CaCu5-type SrCu5 [P6/mmm]
functional: PBEsol
lattice constant a: 5.182 Å
lattice constant c: 3.952 Å
measured: a = 5.261, c = 4.058 Å (diffraction)

MoSeTe [#186]
functional: LDA
energy of formation: -0.51 eV/atom

B2 CoHf [#221], (110) slab, 6.7 Å slab
functional: PBE
remark: doubtful
largest spin moment on one atom: 0.001 μB

Sb2Te3 [#166], free-standing 2D crystal, layer count 1
functional: HSE06
ionization energy: 5.11 eV

InSbTe3 [#12]
functional: PBE+D3(BJ)
volume: 30.8 Å³/atom

cubic InP [#216], (110) slab, 12.6 Å slab
functional: r2SCAN
surface energy: 0.72 J/m2
measured: surface energy 0.86 J/m² (single crystal, (110) face, indentation bend fracture)

anti-NiAs-type NNb, (10-10) slab, 7.7 Å slab
functional: PBE
surface energy: 2.15 J/m2

Ga2PSb [R3m], (11-20) surface, 6.1 Å film
functional: PBEsol
calculated band gap: 0.00 eV

AsClFe [#31]
functional: PBEsol
lattice constant a: 3.397 Å
lattice constant b: 5.721 Å
lattice constant c: 4.855 Å
density: 5.851 g/cm³
mean distance to the nearest neighbour: 2.252 Å
shortest distance between two atoms: 2.242 Å

AlSc2N3 [Immm]
functional: PBE
lattice constant a: 3.085 Å
lattice constant b: 4.466 Å
lattice constant c: 9.237 Å
density: 4.147 g/cm³
mean distance to the nearest neighbour: 2.141 Å
shortest distance between two atoms: 2.106 Å

wurtzite BP [#186]
functional: vdW-DF2
volume: 12.6 Å³/atom
measured: BP (F-43m): volume 11.68 Å³/atom (diffraction)

alpha-cristobalite-like CO2 [#92]
functional: HSE06@PBE
calculated band gap: 9.09 eV

In2PAs [R3m], neutral As vacancy (site 1 of 2), 32-atom cell
functional: PBE
mean outward shift of the defect site's first shell of neighbours: -0.155 Å
largest shift of a host atom: 0.164 Å

Ba2O4Ti [#139]
functional: PBEsol
lattice constant a: 3.996 Å
lattice constant c: 13.29 Å

Cu2Y3 [#176]
functional: MS2
density of states within about 0.4 eV of the Fermi level: 1.063 states/eV per atom

Ag2NiPd [#47]
functional: EAM (force field)
remark: without LO-TO splitting
top optical phonon: 210 cm-1

Al6TaW [#123], neutral W_Ta, 32-atom supercell
functional: PBEsol
remark: doubtful: the cells may differ in a second way, such as a distortion that only some of them made, so their differences needn't come from the stated change
largest shift of a host atom: 0.151 Å

AlInN2 [#8], Si_N (next to 3 Al and 1 In), at a (10-10) biaxial strain of +1% (ordered structure's axes), site fraction 1/16
functional: PBEsol
substitution energy: 4.38 eV

monoclinic HNaO, (010) slab, 8.4 Å slab
functional: PBEsol
electron affinity: 1.48 eV

LiBi [P4/mmm], (110) surface, 11.8 Å film
functional: PET-MAD-S 1.6 (machine-learned potential)
surface energy: 0.36 J/m2

Ge2MgO6Zn [#146], In_Ge (site 1 of 2), on 1 of 8 sublattice sites
functional: PBE+D3(BJ)
calculated widest gap near the Fermi level: 2.916 eV
calculated gap between filled and empty levels: 0.000 eV

Co2Sb2TiZr [#115]
functional: r2SCAN
mean electron mass: 1.83 m_e

C6Si5Sn [#156], Ga_Sn, on 1 of 4 sublattice sites
functional: r2SCAN
remark: doubtful: it includes the strain energy of another functional's geometry
substitution energy: -1.53 eV

As2Pt [#164], neutral V_Pt, supercell size: 27 atoms, chemical potential limit: As-rich
functional: PBE
remark: doubtful: it includes the strain energy of another functional's geometry
defect formation energy: 0.70 eV